DFT results

Q: What does r2SCAN give for ordered Hg₀.₂₅Zn₀.₇₅S₀.₇₅Se₀.₂₅ (R3m, No. 160) (remark: without LO-TO splitting)?
A: The top optical phonon is 302 cm⁻¹.

Task: estimate the SevenNet-l3i5 (machine-learned potential) result for Sc₂ZnGeO₆ (R3, No. 146) (remark: without LO-TO splitting).
Answer: top optical phonon 642 cm⁻¹

Task: estimate the HISS result for delafossite CuInO2 (R-3m) (-1.5% uniaxial strain along [11-20]) (remark: without LO-TO splitting).
Answer: top optical phonon 707 cm⁻¹
Measurements on unstrained CuInO2 (3-layer polytype, R-3m) find a highest zone-centre phonon of 678 cm⁻¹ (powder, Raman).

Task: estimate the PET-OMAD-S (machine-learned potential) result for Al4N3P (P-43m) (remark: without LO-TO splitting).
Answer: top optical phonon 567 cm⁻¹